| compound | symmetry | case | expt. | theory | remark | result |
|---|---|---|---|---|---|---|
| trigonal CoCu5 | P-3m1, No. 164 | - | - | MACE-MPA-0 (machine-learned potential) | - | lowest optical-branch frequency at the BZ center (negative for an imaginary mode) 54.66 1/cm |
| cubic CaZrO3 | - | - | - | GW (G0W0 from PBE) | - | theoretical bandgap energy 4.92 eV |
| monoclinic SnSSe | Cm, No. 8 | - | SnSSe (alloy, P-3m1): band gap = 1.59 eV (nanostructure, diffuse reflectance) | rev-vdW-DF2 | - | theoretical bandgap energy 0.46 eV |
| Fe3Pt2 | P4/mmm | spins ferromagnetic | - | LDA | doubtful: it includes the strain energy of another functional's geometry | formation energy from the elements -0.09 eV atom⁻¹ |
| In3GaSb2P2 | Cmm2 | at 4 GPa | - | PET-OMAD-S (machine-learned potential) | without LO-TO splitting | highest-frequency Γ mode without LO–TO splitting 327 1/cm |
| PdTiMoSe6 | - | atomically thin sheet, under an in-plane biaxial strain of +2.4% | - | PBE | - | theoretical bandgap energy 0.00 eV |
| trigonal CoAg2Cu5 | P3m1, No. 156 | -1.5% [1-100] uniaxial strain | - | PBE | - | unit-cell parameter a 2.653 Å; length of lattice vector c 17.42 Å; crystallographic density D_x 9.159 g/cm^3; average nearest-neighbour interatomic distance 2.573 Å; shortest center-to-vertex distance in the Co coordination polyhedron 2.534 Å; maximum distance from Co to its first-shell neighbors 2.785 Å |
| tetragonal MgAlLuO4 | I4mm, No. 107 | - | - | SevenNet-l3i5 (machine-learned potential) | - | volume per atom 11.2 Å3/atom |
| ZrSn2S3Se3 | Cm | - | - | rev-vdW-DF2 | doubtful: the gap is so narrow that the bands may be inverted | m_e* 0.73 m₀ |
| tetragonal GeSc2Se2Te2 | I-4m2, No. 119 | (001) in-plane biaxial strain of -1% | - | mBJ | - | hole effective mass m_h* harmonically averaged over directions 0.207 m₀ |
| HfSi2N4 | R3m | -1% biaxial strain in the (11-20) plane | - | GLLB-SC | - | theoretical direct band gap 4.536 eV |
| PtCoNi2Ge2Si2 | Pm | - | - | PBEsol | - | theoretical bandgap energy 0.00 eV |
| cubic Li2O | Fm-3m, No. 225 | - | volume = 8.23 Å³/atom (diffraction) | rigid-ion Morse (force field) | - | volume per atom 8.2 Å3/atom |
| orthorhombic ordered Zr0.25Hf0.75O2 | Cmmm, No. 65 | - | - | PBE | - | m_e* 0.88 m₀ |
| rhombohedral ordered Mg0.5Zn0.5O | R-3m, No. 166 | -1.5% [0001] uniaxial strain | - | PBEsol | - | volume per atom 9.5 Å3/atom |
| trigonal ScInAlN3 | P3m1, No. 156 | - | - | PBE | - | unit-cell parameter a 3.151 Å; length of lattice vector c 7.690 Å; crystallographic density D_x 5.747 g/cm^3; average nearest-neighbour interatomic distance 2.190 Å |
| ceria (CeO2) | Fm-3m | -2% biaxial strain in the (111) plane | - | LDA | doubtful | m_e* 3.22 m₀ |
| SnMgO2 | - | atomically thin sheet, under an in-plane biaxial strain of +1% | - | LDA | doubtful: it relaxed to a cell whose proportions differ from the given one's by over 8% | IP 5.10 eV |
| MgZn2O3 | P3m1 | +2.4% biaxial strain in the (0001) plane | - | PET-MAD-S 1.6 (machine-learned potential) | - | strain-induced change in total energy 8.494 meV/atom; average in-plane stress (tensile positive) 4.576 GPa |
| orthorhombic ordered In0.5Ga0.5Sb0.5As0.5 | Pmm2, No. 25 | - | - | PBE | - | crystallographic density D_x 5.302 g/cm^3; average nearest-neighbour interatomic distance 2.627 Å; unit-cell parameter a 4.361 Å; b lattice parameter 4.396 Å; length of lattice vector c 6.228 Å; mean distance d_avg of the 4 nearest atoms from the Sb site 2.750 Å |
| ZrReS4 | P-6m2 | on the lattice of MoReS4 | - | PBE+D3(BJ) | - | average nearest-neighbour interatomic distance 2.443 Å; mean distance d_avg of the 6 nearest atoms from the Zr site 2.492 Å |
| Zr2SiGe | Pmmm | on the lattice of Ti2SiGe | - | PBE | doubtful | total DOS at the Fermi energy 0.367 states/eV per atom |
| orthorhombic ordered TiTa0.5Nb0.5O4 | Pnc2, No. 30 | using the Al2TaNbO8 cell parameters | - | PBEsol | doubtful | electronic density of states near the Fermi level (within about 0.4 eV) 0.519 states/eV per atom |
| Al2PSb | R3m | - | - | HSE06@PBE | - | theoretical bandgap energy 1.04 eV |
| orthorhombic TiVO4 | Pmc2_1, No. 26 | (001) in-plane biaxial strain of -1% | - | PBE | - | unit-cell parameter a 3.771 Å; b lattice parameter 8.708 Å; length of lattice vector c 5.958 Å; crystallographic density D_x 2.764 g/cm^3; average nearest-neighbour interatomic distance 1.816 Å; shortest center-to-vertex distance in the O coordination polyhedron 1.733 Å |
| Nb3As | Pm-3n | +2.25% shear strain between [001] and [110] | - | PET-OMat-S (machine-learned potential) | - | strain-induced change in total energy 1.385 meV/atom; shear component of the stress tensor 1.143 GPa |
| monoclinic MgNiO2 | C2/m, No. 12 | - | - | r²SCAN+rVV10 | not the ground state | hole effective mass m_h* harmonically averaged over directions 1.850 m₀; highest spin magnetic moment among all atomic sites 1.658 μ_B |
| WOS | Cmmm | +1% uniaxial strain along [100] | - | PBE | - | volume per atom 14.6 Å3/atom |
| cubic SbTe | Fm-3m, No. 225 | - | - | r2SCAN | doubtful: it includes the strain energy of another functional's geometry | E − E(P-3m1) 139.1 meV/atom |
| hexagonal BiTaSe4 | P-6m2, No. 187 | using the BiTaS4 cell parameters | - | PBE+D3(BJ) | - | average nearest-neighbour interatomic distance 2.714 Å; mean distance d_avg of the 3 nearest atoms from the Se site 2.714 Å |
| cubic ordered PbTe0.25Se0.75 | Pm-3m, No. 221 | -3.6% [111] uniaxial strain | - | GFN1-xTB (tight binding) | without LO-TO splitting | highest-frequency Γ mode without LO–TO splitting 115 1/cm |
| rhombohedral MgAg4Cd2Sn | R-3m, No. 166 | -1.5% [0001] uniaxial strain | - | PBE | - | electronic density of states near the Fermi level (within about 0.2 eV) 0.269 states/eV per atom; strain-induced change in total energy 1.412 meV/atom; applied uniaxial stress (σ > 0 for tension) -1.205 GPa |